crystal  space group  system  method  remark  result  experiment
CrMn2Cl6  C2/m  -  rev-vdW-DF2  -  average volume per atom 22.3 Å³ per atom  -
MgGa2SnN4  Pmm2  uniaxial strain ∥ [010]: -3.6%  DD-RSH-CAM  -  calculated band gap 1.93 eV  -
selenium (Se)  R-3m  at 4 GPa  r²SCAN+D3(BJ)  -  average volume per atom 23.3 Å³ per atom  Se (P21/c) at ambient pressure: volume 29.25 Å³/atom (150 K, diffraction)
RbCu2Zn2As3  P-4m2  -  AM05  -  formation enthalpy -0.08 eV atom⁻¹  -
NaLi2AcBi2  P-3m1  -  DFT (PBEsol)  doubtful: the gap is so narrow that the bands may be inverted  hole conductivity effective mass (directional harmonic mean) 0.163 m_0  -
LaScGeN2O2  P3m1  -  DFT (PBEsol)  -  average volume per atom 15.4 Å³ per atom  -
SrMg2V2O8  R3m  -  HSE06 hybrid DFT  -  formation enthalpy -2.58 eV atom⁻¹  -
Cr7Ge  Pm-3  -2% equibiaxial strain in (111)  r2SCAN meta-GGA  -  lattice parameter a 4.508 Å; ρ 7.922 g/cm³; distance from chromium to the furthest atom in its first coordination sphere 2.823 Å; lattice strain Δd/d0 of the (111) planes 2.188 %  -